First-principles data

WC-type NbN(11-20), 8.8 Å slab; DFT-PBE; work function: 3.6 eV; vs observed: NbN (phase not stated): work function 3.92 eV
CuS [Cmcm], (001) surface, 13.2 Å film; DFT (LDA); work function: 4.0 eV
1T-TiSe2 [P-3m1], 2D sheet, 1 ML; DFT (LDA); work function: 5.6 eV
Sb2SeTe2, Bi substituting for Te (3-fold site) in a sheet, 1 in 14; DFT-PBEsol (remark: doubtful); work function: 4.7 eV
rhombohedral PtTe(11-20) [R-3m], 6.0 Å slab; PW91; work function: 4.6 eV
monoclinic IrPd3(010) [P21/m], 3.9 Å slab; DFT (LDA); work function: 5.4 eV
Nb [Im-3m], (110) surface, 9.2 Å film; SCAN; work function: 4.6 eV; vs observed: work function 4.63 eV ((110) face)
O1-CoO2 [P-3m1], sheet, 2 layers; DFT (LDA); work function: 7.9 eV
B20 NiSi(001), 6.7 Å slab; DFT-PBEsol; work function: 4.7 eV; vs observed: NiSi (Pnma): work function 4.84 eV
4H-Ag [P63/mmc], (0001) surface, 11.7 Å film; DFT-PBEsol; work function: 4.6 eV; vs observed: Ag (Fm-3m): work function 4.6 eV
hexagonal MoSi2(0001), 6.6 Å slab; DFT-PBEsol; work function: 4.2 eV; vs observed: MoSi2 (I4/mmm): work function 4.5 eV
orthorhombic Sc3CoC4(100) [Immm], 6.8 Å slab; PW91; work function: 2.9 eV
orthorhombic Ti4NbN5(001) [Immm], 7.6 Å slab; DFT-PBE; work function: 3.1 eV
ZrB12 [Fm-3m], (001) surface, 11.1 Å film; DFT (LDA); work function: 5.5 eV
D03 Fe3Si(110), 5.9 Å slab; DFT-PBE; work function: 4.6 eV
GeSb2STe3, neutral Sb-on-S antisite in a sheet, 28-atom cell; revTPSS (remark: doubtful); work function: 4.6 eV
orthorhombic CoPt2Cu(110) [Pmmm], 4.3 Å slab; DFT-PBEsol; work function: 5.4 eV
orthorhombic PtPdSi2(010) [Pmc21], 6.1 Å slab; DFT-PBE; work function: 4.9 eV
PtZnGa8 [C222], (010) surface, 5.8 Å film; DFT-PBE; work function: 4.0 eV
WSeTe, Bi(W) defect in a sheet, 1 in every 12 substituted; DFT-PBEsol; work function: 4.6 eV
tetragonal VCo3(100) [I4/mmm], 6.9 Å slab; DFT-PBEsol (remark: doubtful); work function: 4.6 eV
WMoN2 [Imm2], (100) surface, 4.3 Å film; DFT-r2SCAN; work function: 4.2 eV
monoclinic FeMoSi2(100) [P21], 9.3 Å slab; DFT-PBEsol; work function: 3.9 eV
hexagonal TaWN2(11-20) [P-6m2], 8.7 Å slab; DFT-PBE; work function: 4.5 eV
Ti2CrN3 [Immm], (001) surface, 17.5 Å film; DFT-r2SCAN; work function: 3.3 eV
hexagonal TiNb3C2N2(11-20) [P-6m2], 7.6 Å slab; DFT-r2SCAN; work function: 4.0 eV
hexagonal ZrN(10-10) [P63/mmc], 8.2 Å slab; rVV10; work function: 3.8 eV; vs observed: ZrN (Fm-3m): work function 3.9 eV
rock-salt AlAs(001), 10.5 Å slab; DFT-PBE; work function: 4.8 eV
HfC, slab model of the (001) surface, approximately 12 Å thick; DFT-PBE; work function: 4.1 eV
orthorhombic Ta2VC3(001) [Immm], 18.3 Å slab; DFT-PBE; work function: 4.0 eV
Cu3Al [Pmmn], (001) surface, 9.1 Å film; DFT-PBE; work function: 4.5 eV
fcc Ti(111), 14.2 Å slab; DFT-PBE; work function: 4.5 eV; vs observed: Ti (P63/mmc): work function 4.3 eV (typical literature value)